DFT results

DFT-PBE run on tetragonal CNZr₂ (P4/mmm), (100)-plane biaxial strain: +1.5% finished: average volume per atom = 13 Å³ per atom
PET-OMAD-S+D3(BJ) (machine-learned potential) run on BrCl₂CsPb perovskite (P4/mmm) finished: bulk modulus K = 25 GPa
r2SCAN+D3(BJ) run on Ca6GaN5 (P63/mcm), on the lattice of Sr6GaN5 finished: theoretical smallest valence-to-conduction band gap at the same k-point = 1.230 eV
DFT-r2SCAN run on tetragonal H₆HgPb₂ (I4/mmm) finished: average volume per atom = 13 Å³ per atom
DFT-PBEsol run on Al3C2Si (P63/mmc), on the lattice of Ti3C2Si finished: DOS within ~0.4 eV of EF = 0.357 states/eV per atom
HSE06@PBE run on monoclinic ordered Sn₀.₅Ge₀.₅Sb₂Te₄ (Cm), (100)-plane biaxial strain: -1.5% (remark: doubtful: the gap is so narrow that the bands may be crossed or inverted) finished: theoretical smallest valence-to-conduction band gap at the same k-point = 0.135 eV
DFT-PBE run on trigonal ordered Cd₀.₅Zn₀.₅Se₀.₅Te₀.₅ (P3m1) finished: average volume per atom = 30 Å³ per atom
GW (G0W0 from PBE) run on rock-salt PbSe (Fm-3m) finished: theoretical smallest valence-to-conduction band gap at the same k-point = 0.713 eV; vs expt.: smallest direct gap 0.29 eV (rocksalt, 300 K)
DFT-PBE run on tetragonal FeGa₂Mn (P4/mmm) (remark: doubtful: it includes the strain energy of another functional's geometry) finished: heat of formation = -0.1 eV per atom
rev-vdW-DF2 run on rhombohedral F₂GeI₂Pb (R3̄m) finished: crystallographic density Dx = 6.149 g/cm³, mean nearest-neighbour distance = 2.800 Å, a-axis lattice constant = 4.016 Å, lattice parameter c = 33.15 Å, F-site bond length averaged over the 3 nearest neighbours = 2.420 Å
DFT-PBE run on rock-salt strontium monoselenide (Fm3̄m) finished: static εr = 12; vs expt.: static permittivity 8.5
r2SCAN+rVV10 run on Co2Al9 (P21/c) finished: DOS within ~0.4 eV of EF = 0.251 states/eV per atom
GFN1-xTB (tight binding) run on monoclinic MoS₈SnTi₂ (C2/m) finished: bulk modulus K = 32 GPa
PBE+D3(BJ) run on trigonal ordered HfS₁.₂Se₀.₈ (P3̄m1), 20% unlike-species pairs, P3̄m1 ordering finished: average volume per atom = 23 Å³ per atom
DFT-HSE06 run on rhombohedral gallium monophosphide (R3̄m), (112̄0)-plane biaxial strain: +1% finished: theoretical VBM–CBM gap = 1.3 eV; vs expt.: unstrained GaP (F-43m): band gap 2.26 eV (300 K)
DFT-PBEsol run on Bi₂GeSeTe₃, 2D slab finished: mean nearest-neighbour distance = 2.945 Å, thickness between the outermost atoms = 10.86 Å, a-axis lattice constant = 4.210 Å, Bi-site bond length averaged over the 6 nearest neighbours = 3.080 Å
DFT-PBE run on orthorhombic lanthanum orthochromite (remark: not the ground state; without LO-TO splitting) finished: ω_max(Γ) = 642 cm⁻¹
PBE+D3(BJ) run on tetragonal BiLaOS₂ (remark: without LO-TO splitting) finished: ω_max(Γ) = 493 cm⁻¹
SevenNet-l3i5+D3(BJ) (machine-learned potential) run on 3R-MoSSe (R3m), [112̄0] axis strained uniaxially by +2% finished: lowest optical phonon frequency at Γ (imaginary shown as negative) = 170.7 cm⁻¹
DFT-PBE run on TiWN2 (P4/mmm) finished: DOS within ~0.2 eV of EF = 0.558 states/eV per atom, avg. Fermi velocity vF = 6.310 10⁵ m/s
DFT-PBEsol run on monoclinic Ge₃MgO₇ (C2) finished: average volume per atom = 11 Å³ per atom
PBE+D3(BJ) run on orthorhombic B₃N₄Sc (Pmm2) finished: DOS within ~0.2 eV of EF = 0.140 states/eV per atom
DFT-r2SCAN run on orthorhombic FeMg₃O₈Si₂ (Pmc2₁), [010] axis strained uniaxially by +0.75% finished: a-axis lattice constant = 6.007 Å, unit-cell parameter b = 4.785 Å, lattice parameter c = 10.21 Å, crystallographic density Dx = 3.542 g/cm³, mean nearest-neighbour distance = 1.756 Å, minimum distance from Mg to its nearest neighbors = 2.051 Å
PET-MAD-S 1.6 (machine-learned potential) run on triclinic ordered AgMg₀.₅Hg₀.₅AsS₃ (P1), [100] axis strained uniaxially by +1.5% finished: average volume per atom = 23 Å³ per atom